uranium diarsenide (P4/nmm, #129); r²SCAN+D4; enthalpy of formation: -0.89 eV/atom; vs experiment: formation enthalpy = -252 kJ/mol (298 K)
orthorhombic strontium zirconium trioxide (Pnma, #62); SCAN; enthalpy of formation: -3.62 eV/atom; vs experiment: formation enthalpy = -1767.3 kJ/mol (298 K)
Lu₅Sn₃ (P6₃/mcm, #193); LDA; enthalpy of formation: -0.71 eV/atom
dicobalt boride (I4/mcm, #140); r²SCAN0; enthalpy of formation: 0.00 eV/atom
TaCl5 (C2/m); BEEF-vdW, with its ensemble's spread; enthalpy of formation: -1.50 eV/atom; vs experiment: formation enthalpy = -858 kJ/mol (monoclinic)
Au₂HfAl (Fm-3m, #225); RPBE; enthalpy of formation: -0.48 eV/atom
Ba₃Tb₂P₄S₁₆ (Pbcn, #60); RPBE; enthalpy of formation: -1.14 eV/atom
Cs₃Nb₂AsSe₁₁ (Cc, #9); BLYP; enthalpy of formation: -0.80 eV/atom
MnP-type cobalt monophosphide; LDA; enthalpy of formation: -0.78 eV/atom; vs experiment: formation enthalpy = -125.6 kJ/mol (298 K, relative to white phosphorus)
chalcopyrite silver indium ditelluride; MS2; enthalpy of formation: -0.22 eV/atom; vs experiment: formation enthalpy = -115.1 kJ/mol (powder, 298 K, solid-state EMF at 420-489 K)
rock-salt indium(II) telluride; r²SCAN+rVV10; enthalpy of formation: -0.39 eV/atom; vs experiment: InTe (I4/mcm): formation enthalpy = -17.2 kcal/mol (298 K)
LiIO3 (P63); HSE06; enthalpy of formation: -0.87 eV/atom; vs experiment: formation enthalpy = -120.31 kcal/mol (298 K)
chalcopyrite CuInSe2 (I-42d); revTPSS; enthalpy of formation: -0.34 eV/atom; vs experiment: formation enthalpy = -200 kJ/mol
Mo₅Ge₃ (P6₃/mcm, #193); rev-vdW-DF2; enthalpy of formation: -0.01 eV/atom
thorium monosulphide (Fm-3m, #225); HSE06, corrected for spin-orbit coupling; enthalpy of formation: -1.99 eV/atom; vs experiment: formation enthalpy = -399.6 kJ/mol (298 K)
AgAsSe₂ (R-3m, #166); BEEF-vdW; enthalpy of formation: -0.05 eV/atom; vs experiment: AgAsSe2 (phase not stated): formation enthalpy = -54.4 kJ/mol (298 K, EMF)